Calculated properties

monoclinic Co₅SbO₁₂ (space group C2/m) / PBE+D3(BJ) / net magnetization 0.22 μ_B/atom
cubic EuB₆ (space group Pm-3m) / LDA / net magnetization 0.99 μ_B/atom; vs observed: saturation moment per atom 1 μB (cubic hexaboride)
trigonal MnRu₂CoGe₂ (space group P3m1) / LAK / net magnetization 0.75 μ_B/atom
tetragonal TiNbO₄ (space group P-4m2), under 3 GPa / PW91 / net magnetization 0.15 μ_B/atom